{"compound": "ilmenite-type LiTaO3", "space_group": "R-3", "experimental value": "LiTaO3 (R3c): band gap = 4.6 eV", "method": "HSE06@PBE", "calculated widest gap near the Fermi level [eV]": 6.224, "calculated gap between filled and empty levels [eV]": 6.224}
{"compound": "Ti2GaAl (110)", "space_group": "#47", "system": "6.9 Å slab", "method": "PBEsol", "density of states within about 0.2 eV of the Fermi level [states/eV per atom]": 1.167}
{"compound": "B20 CoSi", "space_group": "#198", "system": "iron substituting for cobalt, 12.5% Fe doping", "method": "PBEsol", "lattice constant a [Å]": 4.391, "mean distance from the doped site to its 13 nearest neighbours [Å]": 2.512, "change in volume per atom [%]": 0.303}
{"compound": "WSTe", "space_group": "#160", "system": "free-standing 2D crystal, 1-layer slab", "method": "LDA", "remark": "doubtful", "ionization energy [eV]": 5.9}
{"compound": "SiGeO4 (100)", "space_group": "#4", "system": "4.4 Å slab", "method": "r2SCAN+D3(BJ)", "electron affinity [eV]": 3.8}
{"compound": "TaS2", "space_group": "#166", "system": "free-standing 2D crystal, 4-layer-thick film", "experimental value": "TaS2 (P63/mmc): work function = 5.6 eV", "method": "PBE+D3(BJ)", "work function [eV]": 5.1}
{"compound": "MgTiO3", "space_group": "C2/m", "system": "neutral O vacancy (4-fold site), 30-atom cell", "experimental value": "undoped MgTiO3 (R-3): band gap = 3.7 eV (298 K)", "method": "RPBE", "calculated widest gap near the Fermi level [eV]": 2.382, "calculated gap between filled and empty levels [eV]": 0.583}
{"compound": "BP", "space_group": "P63/mmc", "system": "Si substituting for P, 1 in 18", "method": "PBEsol", "remark": "doubtful: it includes the strain energy of another functional's geometry", "substitution energy [eV]": 1.8}
{"compound": "Sn3Ge5S3Se5", "space_group": "#6", "method": "rev-vdW-DF2", "energy of formation [eV/atom]": -0.4}
{"compound": "Co3Ge2S2", "space_group": "#166", "method": "PBE", "remark": "doubtful: it includes the strain energy of another functional's geometry", "energy of formation [eV/atom]": -0.2}
{"compound": "fluorite-type Al2Cu", "space_group": "Fm-3m", "system": "Fe substituting for Cu, 1 in 8", "method": "PBEsol", "density of states within about 0.4 eV of the Fermi level [states/eV per atom]": 0.368, "spin polarisation near the Fermi level [%]": -8.59, "net spin moment of the cell [μB]": 1.143, "largest spin moment on one atom [μB]": 0.957}
{"compound": "BiSb (001)", "space_group": "#10", "system": "19.2 Å slab", "method": "HSE06", "calculated band gap [eV]": 0.0}
{"compound": "Ga4TeSe2S", "space_group": "#156", "system": "neutral antisite gallium on the selenium sublattice (site 1 of 2), 32-atom supercell, referenced to the pure elements", "method": "PBE+D4", "remark": "doubtful: it includes the strain energy of another functional's geometry", "defect formation energy [eV]": 2.8}
{"compound": "TiPdZn2", "space_group": "P4/mmm", "system": "(110) surface, 8.5 Å film", "method": "WC", "density of states within about 0.2 eV of the Fermi level [states/eV per atom]": 0.883}
{"compound": "half-Heusler MnPtSn", "space_group": "#216", "system": "iridium substituting for platinum, 25% Ir doping", "method": "PBE", "density of states within about 0.4 eV of the Fermi level [states/eV per atom]": 0.649, "spin polarisation near the Fermi level [%]": -18.59, "net spin moment of the cell [μB]": 14.09, "largest spin moment on one atom [μB]": 3.611}
{"compound": "TaNb4CN4", "space_group": "P3m1", "method": "PBE", "lattice constant a [Å]": 2.978, "lattice constant c [Å]": 14.40}